Computed values

compound  space group  case  lab value  functional  remark  result
Ag1 Au1 In1  R-3m  -  -  DFT (LDA)  -  mean density of states in a window of roughly ±0.2 eV centred on E_F 0.350 states/eV per atom
alpha-cadmium diphosphide  -  -  a = 9.9, b = 5.408, c = 5.171 Å (diffraction, on the paper's own axes), density = 4.19 g/cm³ (α, single crystal, directly measured density)  DFT-HSE06  -  a 9.939 Å; b lattice parameter 5.439 Å; lattice constant c 5.208 Å; ρ 4.114 g/cm³; average nearest-neighbour interatomic distance 2.301 Å; minimum first-shell coordination distance d_min of P 2.170 Å
SC16 gallium(III) arsenide  -  -  GaAs (F-43m): volume = 22.59 Å³/atom (diffraction)  GFN1-xTB (tight binding)  -  V/N 22 A^3/atom
Al1 La1 N4 Sc2  R3m  -  -  DFT-r2SCAN  -  V/N 12 A^3/atom
Ga3 In1 Sb4  P-43m  -  -  WC  -  E_form -0.1 eV/atom
CaScLiS3  C2/m  -  -  DFT-PBEsol  -  speed of sound (shear waves, polycrystal) 3.849 km s⁻¹; Debye characteristic temperature from elastic data 478.3 K
Cd1 Pb2 Sn2 Te5  Imm2  -  -  HSE12  -  V/N 32 A^3/atom
Ba1 Cu2 P2  I4/mmm  -  -  DFT-HSE06  -  computed electronic band gap 0.0 eV
Mg1 Sc1 Y2  P4/mmm  -  -  PET-MAD-S 1.6 (machine-learned potential)  -  E_form 0.0 eV/atom
Ni2 O6 Sb1 Sc1  R3  -  -  DFT-PBEsol  not the ground state  V/N 11 A^3/atom
Hf1 Mg1 N2  I41/amd  -  -  DFT-HSE06  without LO-TO splitting  ω_max(Γ) 580 cm⁻¹
Lu2AuZn  Pm  on the lattice of Y2AuZn  -  DFT-HSE06  -  mean density of states in a window of roughly ±0.2 eV centred on E_F 0.438 states/eV per atom; Fermi-surface average of v_F 4.307 10⁵ m/s
Mn3 Mo1  Immm  -2.4% equibiaxial strain in (001), other strain components zero  -  optB86b-vdW  -  total magnetic moment per atom 0.7 Bohr magnetons per atom
Cr2 Pt1  Fd-3m  -  -  DFT-r2SCAN  -  min. optical phonon freq. at Γ (imag. as negative) 86.17 cm⁻¹
chalcopyrite magnesium silicon phosphide  -  uniaxial strain ε = +1% along [110]  unstrained MgSiP2 (chalcopyrite, I-42d): band gap = 2.34 eV (UV-vis-NIR transmittance)  BLYP  -  computed minimum direct energy gap 1.698 eV
C2 S2 Ti3 Zr1  P3m1  -  -  DFT-r2SCAN  -  a 3.264 Å; lattice constant c 11.47 Å; ρ 5.066 g/cm³; average nearest-neighbour interatomic distance 2.276 Å
BaCaZnS3  Cmcm  -  -  PET-OMat-S (machine-learned potential)  -  E_form -1.7 eV/atom
Hf1 O3 Zn1  R3c  -  -  DFT-r2SCAN  -  electron effective mass m* 0.41 m0
Ge1 H6 Na2 Si1  Pm  -  -  MACE-MPA-0+D3(BJ) (machine-learned potential)  without LO-TO splitting  ω_max(Γ) 1846 cm⁻¹
Co1 Ru1 Si3 V1  R3m  biaxially strained by -2% in the (0001) plane  -  DFT-r2SCAN  -  mean density of states in a window of roughly ±0.2 eV centred on E_F 0.510 states/eV per atom; strain energy per atom 11.63 meV atom⁻¹; mean in-plane stress σ_∥ (positive = tensile) -6.933 GPa
Al1 As3 Ga2  I-4m2  biaxially strained by -1% in the (001) plane  -  PBEsol+D3(BJ)  -  strain energy per atom 1.658 meV atom⁻¹; mean in-plane stress σ_∥ (positive = tensile) -1.175 GPa
Ba1 Mg1 Se2  Cmcm  lattice parameters set to BaMgS2 values  -  DD-RSH-CAM  -  computed electronic band gap 3.0 eV
Y2ZrScSn4  Cm  -  -  DFT-HSE06  -  mean density of states in a window of roughly ±0.4 eV centred on E_F 0.381 states/eV per atom; max. Γ phonon freq. (computed cell) 209.6 cm⁻¹; E_mix (ref. YScSn2 and YZrSn2, both Amm2) -3.874 meV atom⁻¹
Ca1 Co2 Ge2 Y1  C2/m  -  -  DFT-PBEsol  -  V/N 18 A^3/atom